Benchmark for C9H7NO4 (P21)

Volume
- measured: 9.94 Å³/atom (130 K, diffraction)
- calculated, r2SCAN+rVV10: 9.32 Å³/atom